Computed values

K$_{4}$CuCrS$_{4}$ (I222, No. 23), +1% biaxial strain in the (001) plane by PBEsol => longest distance from S to its first shell of neighbours 2.345 Å, strain normal to the (001) plane -0.892 %
Pb$_{5}$C$_{3}$Ge$_{2}$ (P3m1, No. 156) by SCAN => energy of formation 1.10 eV per atom
NaLiLu$_{2}$O$_{4}$ (I$\bar{4}$m2, No. 119) by PBEsol (remark: doubtful) => hole mass (harmonic mean over directions) 0.794 m_e
zinc blende ZnS (F$\bar{4}$3m, No. 216) by r2SCAN+D3(BJ) => theoretical smallest direct gap 2.818 eV [lab value: band gap 3.6 eV (β, 0 K)]
Mg$_{5}$ZnSe$_{6}$ (P4/mmm, No. 123) by PBE+D3 => volume 20.4 Å³ per atom
ZrSiO$_{4}$ (F$\bar{4}$3m, No. 216) by PBE => mean electron mass 0.67 electron masses
SnGe$_{2}$HfO$_{8}$ (Cmm2, No. 35) by PBEsol => energy of formation -2.19 eV per atom
SmMn$_{2}$AlAs (I4mm, No. 107) by SevenNet-0 (machine-learned potential) => bulk modulus 78 GPa
ZnPtAgGa (F$\bar{4}$3m, No. 216) by PBE => density of states within about 0.2 eV of the Fermi level 0.335 states/eV per atom, mean Fermi velocity 9.922 10⁵ m/s
Zr2TiPdSi4 (Pm), +3% uniaxial strain along [001] by r2SCAN => volume 16.4 Å³ per atom
MnCoPd2 (Pmmm) by LAK => density of states within about 0.2 eV of the Fermi level 0.644 states/eV per atom, mean Fermi velocity 3.973 10⁵ m/s, spin polarisation near the Fermi level -63.07 %, largest spin moment on one atom 4.024 μB
Sc$_{6}$InAlN$_{8}$ (Pmmm, No. 47), +0.75% uniaxial strain along [100] by PET-OMat-S+D3(BJ) (machine-learned potential) => energy relative to the unstrained cell 0.701 meV/atom, uniaxial stress, positive in tension 2.727 GPa
GeSi$_{3}$ (Cmcm, No. 63), +3% uniaxial strain along [001] by PBEsol => energy relative to the unstrained cell 8.317 meV/atom, uniaxial stress, positive in tension 4.234 GPa
InAlN$_{2}$ (P3m1, No. 156) by PBE0@PBE => theoretical band gap 2.68 eV [lab value: Al0.5In0.5N (alloy, wurtzite, P63mc): optical gap 2.56 eV (film, sputtered on sapphire, degenerate n-type 10^20-10^21 cm-3, Burstein-Moss shifted)]
PdCo$_{2}$Ni (Pmm2, No. 25) by PBE => net moment 1.16 μB per atom
SiGe5N8 (Pm) by PBE => theoretical band gap 2.17 eV
CdMgSSe (P3m1) by PBE0 => theoretical smallest direct gap 3.135 eV
beta-Sn by rev-vdW-DF2 => volume 29.6 Å³ per atom [lab value: volume 27.05 Å³/atom (diffraction)]
EuZnAlP2 (P21/m), +1.5% uniaxial strain along [010] by PBE (remark: doubtful) => density of states within about 0.2 eV of the Fermi level 0.304 states/eV per atom, spin polarisation near the Fermi level 18.86 %, energy relative to the unstrained cell 0.909 meV/atom
Al3InP4 (Amm2) by AM05 => volume 21.9 Å³ per atom
8H-SiC, +1% uniaxial strain along [1-100] by PBE => theoretical smallest direct gap 2.824 eV [lab value: unstrained SiC (cubic, F-43m): smallest direct gap 6.0 eV (300 K)]
Sr2AlVO6 (Fm-3m) by PBEsol => density 5.330 g/cm³, mean distance to the nearest neighbour 2.043 Å, lattice constant a 7.577 Å, mean distance from the Al site to its 6 nearest neighbours 1.909 Å
Ca$_{5}$Ge$_{3}$H (I4/mcm, No. 140) by PBE+D3(BJ) (remark: doubtful) => density of states within about 0.4 eV of the Fermi level 0.420 states/eV per atom
CsKPtF$_{6}$ (F$\bar{4}$3m, No. 216), +1% uniaxial strain along [111] by PBEsol => energy relative to the unstrained cell 0.001 meV/atom, uniaxial stress, positive in tension 0.178 GPa
tetragonal Fe2As (P4/nmm) by PBE => lattice constant a 3.670 Å, lattice constant c 5.785 Å, density 7.956 g/cm³, mean distance to the nearest neighbour 2.405 Å [lab value: a = 3.627, c = 5.973 Å (Cu2Sb type)]
LiCrS$_{2}$ (C2/m, No. 12), -1.6% biaxial strain in the (001) plane by HSE06 => largest spin moment on one atom 2.956 μB [lab value: unstrained LiCrS2 (phase not stated): ordered moment 2.26 μB (for Cr, 4.2 K)]
ZrMg (Pm$\bar{3}$m, No. 221) by WC => bulk modulus 77 GPa
MgCdGa$_{4}$O$_{8}$ (F$\bar{4}$3m, No. 216), +2% uniaxial strain along [110] by AM05 => mean electron mass 0.24 electron masses
Hf$_{2}$Ti$_{2}$VN$_{5}$ (C2/m, No. 12) by r2SCAN => lattice constant a 10.20 Å, lattice constant b 3.075 Å, lattice constant c 7.518 Å, density 9.244 g/cm³, mean distance to the nearest neighbour 2.085 Å, β of the conventional cell 119.1 °
GeSi2N4 (Pm), -2.25% biaxial strain in the (010) plane by PET-OMAD-S (machine-learned potential) => energy relative to the unstrained cell 16.80 meV/atom, mean in-plane stress, positive in tension -10.94 GPa
CsKMoF$_{6}$ (F$\bar{4}$3m, No. 216), +0.8% uniaxial strain along [111] by PET-OMat-S (machine-learned potential) => volume 20.6 Å³ per atom
VSn$_{2}$PtS$_{8}$, free-standing 2D crystal, -1.6% biaxial strain in its plane by PET-OMat-S (machine-learned potential) => energy relative to the unstrained cell 5.123 meV/atom, mean in-plane stress, positive in tension -1.413 N/m